Calculated properties

ZnS (P6$_{3}$/mmc, #194) by GGA-PBEsol -> atomic volume 16.0 Å3/atom [experiment: ZnS (10-layer polytype, P63mc): volume = 19.76 Å³/atom (diffraction)]
Ag$_{4}$BaSe$_{3}$ (Cmcm, #63) by GGA-PBEsol -> atomic volume 22.9 Å3/atom
Rb2PdH6 (Fm-3m), -0.5% biaxial strain in the (001) plane by GGA-PBEsol -> atomic volume 16.7 Å3/atom
Cu$_{2}$HPSe$_{4}$ (P1, #1) by GGA-PBEsol -> atomic volume 19.1 Å3/atom
LaTaO4 (Cmc21) by GGA-PBEsol -> atomic volume 13.5 Å3/atom [experiment: volume = 13.70 Å³/atom (diffraction)]
Ag$_{3}$AsO$_{3}$ (R3c, #161), under biaxial strain of -0.75% in the (0001) plane by r²SCAN -> atomic volume 14.1 Å3/atom
Gd3SnS (Pm-3m) by GGA-PBEsol -> atomic volume 27.2 Å3/atom
Hg$_{2}$ZrSb (I$\bar{4}$m2, #119), under biaxial strain of -0.8% in the (001) plane by PET-MAD-S 1.6 (machine-learned potential) -> atomic volume 22.0 Å3/atom
TiSe$_{2}$ (P6$_{3}$mc, #186), under an applied pressure of 1 GPa by r2SCAN+D3(BJ) -> atomic volume 21.6 Å3/atom [experiment: TiSe2 (P-3m1) at ambient pressure: volume = 21.60 Å³/atom (diffraction)]
In$_{2}$Ca (P6$_{3}$/mmc, #194), under biaxial strain of +1.5% in the (11$\bar{2}$0) plane by r²SCAN -> atomic volume 27.7 Å3/atom
C$_{6}$H$_{12}$Se$_{2}$ (P$\bar{1}$, #2), under an applied pressure of 1 GPa by rVV10 -> atomic volume 9.6 Å3/atom
palmierite-type Nb$_{2}$Ba$_{3}$O$_{8}$ by SG4 -> atomic volume 17.0 Å3/atom [experiment: volume = 17.29 Å³/atom (diffraction)]